Within DFT-PBE, KCaWNbO6 (F-43m) (external pressure of 2.5 GPa) is found to have a volume per atom of 12.6 Å^3/atom.

Within MACE-MPA-0 (machine-learned potential), Pa$_3$Sb$_4$ (I$\bar{4}$3d, no. 220) (+0.5% uniaxial strain along [110]) is found to have a volume per atom of 27.0 Å^3/atom.

When unstrained Sr2ZnWO6 (P21/c) is measured, the volume is 12.52 Å³/atom (diffraction). monoclinic strontium zinc tungstate (+0.75% uniaxial strain along [010]) was studied in DFT-PBEsol, where its volume per atom equals 12.5 Å^3/atom.

Within LAK, BaSrW$_2$O$_8$ (I$\bar{4}$, no. 82) (+0.75% biaxial strain in the (001) plane) is found to have a volume per atom of 16.3 Å^3/atom.

CdZn$_3$S$_2$Se$_2$ (Cmm2, no. 35) (+2.4% biaxial strain in the (100) plane) was studied in SevenNet-0+D3(BJ) (machine-learned potential), where its volume per atom equals 23.0 Å^3/atom.

Within PET-OMat-S (machine-learned potential), Co$_3$Ni$_4$Cu (P4mm, no. 99) (-1% uniaxial strain along [100]) is found to have a volume per atom of 10.9 Å^3/atom.

Within DFT (LDA), GeBiSb$_3$S$_7$ (P3m1, no. 156) is found to have a volume per atom of 22.4 Å^3/atom.

TaSi5C3Ge3 (P3m1) was studied in rev-vdW-DF2, where its volume per atom equals 15.0 Å^3/atom.

When LaFeO3 (Pnma) is measured, the volume is 12.11 Å³/atom (diffraction). lanthanum ferrite (Pm$\bar{3}$m, no. 221) was studied in PET-OMat-S (machine-learned potential), where its volume per atom equals 12.4 Å^3/atom.

Within PBE+U, Mg$_2$CoB$_2$O$_6$ (Pnnm, no. 58) is found to have a volume per atom of 9.6 Å^3/atom.

Sn2CdZnO4 (Cm) was studied in PET-OMat-S (machine-learned potential), where its volume per atom equals 18.6 Å^3/atom.

LuGa$_3$O$_6$ (Cm, no. 8) was studied in DFT-PBEsol (remark: doubtful: it relaxed to a cell whose proportions differ from the given one's by over 8%), where its volume per atom equals 12.1 Å^3/atom.

Within PET-MAD-S 1.6 (machine-learned potential), ordered In$_{0.75}$Ga$_{0.25}$P (Pmm2, no. 25) (-1.5% biaxial strain in the (001) plane) is found to have a volume per atom of 23.9 Å^3/atom.

Within PET-OMat-S (machine-learned potential), Pd2Co2SeSTe2 (P3m1) is found to have a volume per atom of 17.8 Å^3/atom.

RuCoNiSi$_6$ (Imm2, no. 44) was studied in PET-OMat-S (machine-learned potential), where its volume per atom equals 13.8 Å^3/atom.

Cd$_5$HgTe$_6$ (C2/m, no. 12) (at 4 GPa) was studied in DFT-PBE, where its volume per atom equals 27.1 Å^3/atom.

Within DFT-r2SCAN, KLiTe2 (P63/mmc) (at 1.5 GPa) is found to have a volume per atom of 32.7 Å^3/atom.

Within MEAM (force field), PtCu (P3m1, no. 156) is found to have a volume per atom of 13.8 Å^3/atom.

Within DFT-r2SCAN, Ac2ZnSn (Fm-3m) (-0.5% biaxial strain in the (001) plane) is found to have a volume per atom of 32.3 Å^3/atom.

Within DFT-PBEsol, ordered In$_{0.75}$Ga$_{0.25}$N (P3m1, no. 156) is found to have a volume per atom of 14.5 Å^3/atom.

NiCu2Ag (P4/mmm) was studied in DFT-PBE, where its volume per atom equals 13.1 Å^3/atom.

Within r2SCAN+D3(BJ), WMo2ReS8 (Cm) is found to have a volume per atom of 17.9 Å^3/atom.

Within DFT-PBEsol, bismuth pyrotitanate (Fd$\bar{3}$m, no. 227) is found to have a volume per atom of 12.4 Å^3/atom.

Experiment gives Bi2SeO5 (Aem2) a volume of 15.91 Å³/atom (293 K, diffraction). α-Bi2SeO5 (Aem2) was studied in PET-OMat-S+D3(BJ) (machine-learned potential), where its volume per atom equals 16.1 Å^3/atom.